DFT results

1. ordered Ga0.75In0.25N in Cmmm: PW91 (remark: doubtful: it includes the strain energy of another functional's geometry) E_f 0.2 eV/atom
2. Al2Rh6Nb3Ti in P-3m1: r²SCAN E_f -0.7 eV/atom
3. ScInZn3O6 in R3m: r²SCAN atomic volume 12 Å³ per atom
4. cuprite Cu2O, uniaxial strain ε = +0.75% along [001]: PBE strain energy 0.012 meV/atom, applied uniaxial stress (σ > 0 for tension) 0.185 GPa
5. β-BiI, initially C2/m, polymorph 1: PBE+D3(BJ) unit-cell parameter a 14.56 Å, lattice parameter b 4.373 Å, c 10.48 Å, ρ 7.072 g/cm3, average nearest-neighbor distance 3.088 Å, lattice parameter β (conventional cell) 109.0 deg [expt.: a = 14.213, b = 4.423, c = 19.939 Å (single crystal, 295 K, single-crystal X-ray diffraction, on the paper's own axes)]
6. Ti2ThO6 in C2/c, uniaxial strain ε = +1% along [010]: PBEsol static εr 35
7. YScO3 in R3c, uniaxial strain ε = -2.25% along [0001]: mBJ me* 3.04 m_e
8. Ni2Zr3CoSi3 in P3m1: PET-MAD-S 1.6 (machine-learned potential) atomic volume 17 Å³ per atom
9. Mg3S2Se in Cm: PBEsol theoretical direct gap Eg,dir 2.882 eV
10. Mg4CdSSe4 in Imm2: PBEsol+D3 me* 0.19 m_e
11. PtCo3Cu2 in Cmmm: SCAN (remark: doubtful: it includes the strain energy of another functional's geometry) E_f 0.1 eV/atom
12. Mo4Se7S, sheet, +1% biaxial strain in its plane: PW91 (remark: doubtful) ionization potential 5.4 eV
13. CoIr2Si6 in P-3m1, +2% uniaxial strain along [1-100]: PBE theoretical band-gap energy 0.0 eV
14. SnMgO3 in R32: HSE06@PBE theoretical band-gap energy 4.0 eV [expt.: SnMgO3 (phase not stated): optical gap 3.38 eV (film, direct allowed, spray-deposited from 1:1 Mg:Sn solution, annealed at 500 C, Tauc plot)]
15. BiFeO3 in R3m: revTPSS me* 1.44 m_e
16. ScSi3 in Pm-3m, at the lattice parameters of ScGa3: LDA B0 72 GPa